ScPt6Ag in P4/mmm, #123 by optB88-vdW (remark: doubtful: it includes the strain energy of another functional's geometry) => formation energy -0.54 eV per atom
C2H6N4Se2 in P21/c, at 4.5 GPa by HSE06+D3 => calculated minimum direct energy gap 1.813 eV
Cd3SbI3 in Pm, #6 by MACE-MPA-0 (machine-learned potential) => formation energy -0.52 eV per atom
BaY2Se3 in P-3m1, P-3m1 order by DFT-LDA (remark: doubtful: it includes the strain energy of another functional's geometry) => relative energy vs. C2/m ordering 21.81 meV per atom
CaPd2SiP in I4mm, -0.5% uniaxial strain along [100] by DFT (PBEsol) => mean density of states in a window of roughly ±0.2 eV centred on EF 0.452 states/eV per atom, energy relative to the unstrained structure 0.186 meV per atom, σ_uniaxial (tensile > 0) -0.673 GPa
Co8Sn in I4/mmm, #139, ferromagnetic configuration by MGGAC => mean density of states in a window of roughly ±0.4 eV centred on EF 0.566 states/eV per atom, electron spin polarization in an energy window around EF -47.70 %, largest on-site spin moment 1.778 Bohr magnetons
Zr3Bi2Sn in Cmcm by DFT (r2SCAN) => mean density of states in a window of roughly ±0.4 eV centred on EF 0.740 states/eV per atom, polycrystalline shear modulus in the Voigt-Reuss-Hill approximation 41.11 GPa, Young's modulus (Voigt–Reuss–Hill average) 106.8 GPa, Poisson's ratio from the Hill-averaged bulk and shear moduli 0.298, longitudinal sound speed in the polycrystalline material 3.995 km s⁻¹, speed of sound (shear waves, polycrystal) 2.141 km s⁻¹
BaCu2O2 in I4_1/amd, #141, uniaxial strain ε = +1% along [100] by rigid-ion Morse (force field) => energy relative to the unstrained structure 0.403 meV per atom, σ_uniaxial (tensile > 0) 0.786 GPa
antiperovskite Ni3GaC by WC => calculated energy gap 0.00 eV
CsLaSeTe in R3m, #160 by hybrid DFT (HSE06) => calculated minimum direct energy gap 2.893 eV
La2ScAlO6 in R-3, #148 by hybrid DFT (HSE06) => calculated minimum direct energy gap 6.195 eV, median optical transition energy 10.48 eV
ordered Zn0.75Hg0.25Se in Cm, #8 by hybrid DFT (HSE06) => calculated energy gap 1.46 eV
V2CoIrSi2 in P-4m2, -2% uniaxial strain along [110] by DFT (r2SCAN) => energy relative to the unstrained structure 4.039 meV per atom, σ_uniaxial (tensile > 0) -4.508 GPa
MnCr2GeS6 in R3, #146, R3 configuration, 75% heteroatomic pairs by DFT (PBEsol) => mean density of states in a window of roughly ±0.4 eV centred on EF 0.446 states/eV per atom, electron spin polarization in an energy window around EF -58.54 %, largest on-site spin moment 2.572 Bohr magnetons, configurational energy relative to the ordered R3 structure containing 100% unlike pairs 2.504 meV per atom
RhC6N6H3 in P-31m, #162 by hybrid DFT (HSE06) => formation energy 0.25 eV per atom
FeRh4In5 in P4/mmm, on the lattice of FeCo4In5 by PBEsol+DMFT => calculated energy gap 0.00 eV
SrMn7O12 in Im-3, -3% biaxial strain in the (001) plane by DFT (PBEsol) => magnetization M 1.30 μB per atom
La4Pb2O in I4/mmm, #139, uniaxial strain ε = -3.6% along [100] by hybrid DFT (HSE06) => calculated energy gap 0.00 eV
Sc4TiSe3 in Cmmm by DFT (PBEsol) (remark: not the ground state) => atomic volume 20.3 A^3/atom
Ag3AsS4 in Pmn21 by DFT (r2SCAN) => directional harmonic mean hole mass ⟨1/mh*⟩⁻¹ 0.631 m0
Fe2Co4Si3Ge in Pmm2, #25 by TM => mean density of states in a window of roughly ±0.2 eV centred on EF 0.674 states/eV per atom, electron spin polarization in an energy window around EF -15.41 %, largest on-site spin moment 2.083 Bohr magnetons
Ti2Ir6B in Fm-3m, #225 by DFT (PBEsol) => mean density of states in a window of roughly ±0.2 eV centred on EF 0.353 states/eV per atom
barium difluoride in P4/nmm, #129, uniaxial strain ε = -0.5% along [110] by PBEsol+D3 (remark: doubtful: the pseudopotential, basis or grid may have caused an error) => calculated minimum direct energy gap 6.517 eV; vs measured: unstrained BaF2 (Fm-3m): smallest direct gap 11.0 eV (far-UV reflectance)
Cd2PbS3 in P-3m1, #164 by DFT (PBEsol) => atomic volume 21.4 A^3/atom